* K3SbO4 (space group I-43m): MACE-MPA-0 (machine-learned potential) (remark: without LO-TO splitting) highest-frequency Γ mode without LO–TO splitting 690 cm-1
* KGaGeO4 (space group P63), cell parameters taken from KGaSiO4: PBEsol (remark: without LO-TO splitting) highest-frequency Γ mode without LO–TO splitting 1001 cm-1
* NaAgSe (space group P4/nmm), under biaxial strain of -1.5% in the (001) plane: MACE-MPA-0 (machine-learned potential) (remark: without LO-TO splitting) highest-frequency Γ mode without LO–TO splitting 160 cm-1
* GaAlAsSb (space group R3m), under biaxial strain of +1.6% in the (0001) plane: r2SCAN+rVV10 (remark: without LO-TO splitting) highest-frequency Γ mode without LO–TO splitting 324 cm-1
* GaAlNP (space group P3m1): PBEsol (remark: without LO-TO splitting) highest-frequency Γ mode without LO–TO splitting 659 cm-1
* AlSb (space group Pa-3): PET-OMat-S (machine-learned potential) (remark: without LO-TO splitting) highest-frequency Γ mode without LO–TO splitting 290 cm-1; vs expt.: AlSb (F-43m): highest zone-centre phonon = 319 cm⁻¹ (infrared reststrahlen reflectivity)
* B2 cobalt aluminide, +3% [111] uniaxial strain: SevenNet-0 (machine-learned potential) (remark: without LO-TO splitting) highest-frequency Γ mode without LO–TO splitting 252 cm-1
* AlInN2 (space group R-3m): LDA (remark: without LO-TO splitting) highest-frequency Γ mode without LO–TO splitting 618 cm-1
* InGaAlSb3 (space group P3m1), under biaxial strain of +1% in the (0001) plane: PET-OMat-S (machine-learned potential) (remark: without LO-TO splitting) highest-frequency Γ mode without LO–TO splitting 299 cm-1
* CdHgS2 (space group P3m1): Stillinger-Weber (force field) (remark: without LO-TO splitting) highest-frequency Γ mode without LO–TO splitting 370 cm-1
* MgAgP (space group Pnma): CHGNet 0.3.0+D3(BJ) (machine-learned potential) (remark: without LO-TO splitting) highest-frequency Γ mode without LO–TO splitting 314 cm-1
* wurtzite InAs (space group P63mc), -4.5% biaxial strain in the (0001) plane: revPBE (remark: without LO-TO splitting) highest-frequency Γ mode without LO–TO splitting 217 cm-1; vs expt.: InAs (P63mc): highest zone-centre phonon = 217.2 cm⁻¹ (nanostructure, 78 K, Raman scattering)